Calculated properties

Compound & Space group & Case & Method & Remark & Result & measured \\
\hline
BaCaBiPO$_6$ & No. 146 & - & r2SCAN & - & ε(0) 47.4 & - \\
zinc-blende CdSe & F-43m & - & PET-OMAD-S (machine-learned potential) & - & atomic volume 28.1 Å³ per atom & CdSe (P63mc): volume = 28.05 Å³/atom (diffraction) \\
CdTiTeO$_6$ & No. 149 & - & SevenNet-0 (machine-learned potential) & - & incompressibility 105 GPa & - \\
AuIn$_5$ & No. 123 & - & PBEsol & without LO-TO splitting & maximum zone-center phonon frequency (no LO-TO splitting) 110 cm^-1 & - \\
Zr2Ta2CoIrSi4 & C222 & - & LDA & doubtful: it includes the strain energy of another functional's geometry & formation energy from the elements -0.51 eV per atom & - \\
Ga2AlN3 & P3m1 & +3% uniaxial strain along [0001] & PBEsol & - & atomic volume 11.3 Å³ per atom & - \\
AgAlTe2 & P-4m2 & - & LDA & - & Debye temperature (elastic) 192.6 K & - \\
K2Ca2AsP & P-4m2 & - & WC & - & theoretical E$_g$ 1.30 eV & - \\
ordered AlP$_{0.6}$As$_{0.4}$ & No. 160 & +2.4% biaxial strain in (0001), no Poisson relaxation & HSE06 & - & theoretical E$_g$ 2.17 eV & - \\
YLaRu$_2$Sn$_2$ & No. 99 & - & MACE-MPA-0 (machine-learned potential) & - & G$_H$ 31.15 GPa; aggregate Young's modulus Y (VRH) 80.38 GPa; C$_{11}$ 118.3 GPa; C$_{12}$ 46.58 GPa; C$_{13}$ 40.02 GPa; C$_{33}$ 91.08 GPa & - \\
Hf$_3$Zn$_2$CdGa$_6$ & No. 12 & - & PET-OMat-S (machine-learned potential) & - & S-wave velocity of the polycrystalline material 2.245 km/s; Debye temperature (elastic) 287.8 K & - \\
ScZn$_2$BiO$_6$ & No. 146 & - & LDA & - & average high-frequency dielectric constant 5.682; static refractive index n(0) averaged over directions 2.384 & - \\
Cd$_3$Ag & No. 65 & - & LDA & - & N(E) within ~0.2 eV of E$_F$ 0.276 states/eV per atom; Fermi-surface average of v$_F$ 11.19 10⁵ m/s & - \\
Nb4N3 & R-3m & - & HSE06 & - & formation energy from the elements -0.97 eV per atom & - \\
Ca$_2$PtSe & No. 123 & - & PBEsol & doubtful: two programs disagree under PBEsol & electron effective mass 0.15 mₑ & - \\
SrH$_2$SeS & No. 156 & - & rVV10 & - & atomic volume 23.0 Å³ per atom & - \\
spinel CdIn2O4 & Fd-3m & -1% uniaxial strain along [001] & PET-OMat-S (machine-learned potential) & without LO-TO splitting & maximum zone-center phonon frequency (no LO-TO splitting) 564 cm^-1 & - \\
ordered Hg$_{0.2}$Zn$_{0.8}$Se$_{0.4}$Te$_{0.6}$ & No. 160 & - & r2SCAN & - & lowest zone-center optical phonon frequency (negative if imaginary) 22.25 cm^-1 & - \\
SrLi$_2$ & No. 191 & - & PBEsol & - & formation energy from the elements 0.05 eV per atom & - \\
LiLa2AuO2Te2 & P-4m2 & +0.75% biaxial strain in the (001) plane & r²SCAN+D3(BJ) & without LO-TO splitting & maximum zone-center phonon frequency (no LO-TO splitting) 408 cm^-1 & - \\
CaMgPd$_2$Si$_2$ & No. 164 & constrained to the CaMgPd$_2$Ga$_2$ lattice & GAM & doubtful: it relaxed to a cell whose proportions differ from the given one's by over 8% & N(E) within ~0.2 eV of E$_F$ 0.423 states/eV per atom & - \\
magnesium diiodide & No. 186 & - & PET-OMAD-S+D3(BJ) (machine-learned potential) & - & atomic volume 31.0 Å³ per atom & MgI2 (P-3m1): volume = 34.18 Å³/atom (150 K, diffraction) \\
Cu$_2$GeSeTe$_2$ & No. 36 & - & r2SCAN & - & N(E) within ~0.4 eV of E$_F$ 0.232 states/eV per atom & - \\
Ag$_8$SF$_6$ & No. 148 & - & HSE06 & - & theoretical E$_g$ 1.12 eV & - \\
Ba$_6$Se$_3$TeS$_2$ & No. 12 & -3% biaxial strain in (001), no Poisson relaxation & r2SCAN & - & mean nearest-neighbour distance 3.183 Å; shortest Se–neighbor distance in the first coordination shell 3.218 Å; maximum first-shell bond length around selenium 3.322 Å & - \\
MnV$_2$S$_4$ & No. 2 & - & PBEsol & not the ground state & formation energy from the elements -0.97 eV per atom & - \\
PdNiCuSn & I-4m2 & - & SevenNet-0 (machine-learned potential) & - & formation energy from the elements -0.26 eV per atom & - \\
BeHgZnSe$_3$ & No. 44 & constrained to the BeHgZnS$_3$ lattice & r2SCAN & - & theoretical minimum direct energy gap 1.574 eV & - \\
MgGa2Te2Se2 & C2 & - & HSE06 & doubtful: it includes the strain energy of another functional's geometry & mixing energy relative to MgGa$_2$Te$_4$ and MgGa$_2$Se$_4$ in the I$\bar{4}$ structure 11.90 meV atom⁻¹ & - \\
Y$_3$SiC & No. 221 & - & r2SCAN & - & N(E) within ~0.2 eV of E$_F$ 0.419 states/eV per atom; G$_H$ 69.23 GPa; aggregate Young's modulus Y (VRH) 165.2 GPa; C$_{11}$ 206.7 GPa; C$_{12}$ 31.23 GPa; C$_{44}$ 59.04 GPa & - \\
platinum digermanide & No. 225 & constrained to the PtSn$_2$ lattice & WC & - & N(E) within ~0.2 eV of E$_F$ 0.564 states/eV per atom; Fermi-surface average of v$_F$ 6.956 10⁵ m/s & - \\
TaNi6Sn & P4/mmm & -1% biaxial strain in the (110) plane & PBEsol & - & lowest zone-center optical phonon frequency (negative if imaginary) 120.2 cm^-1 & - \\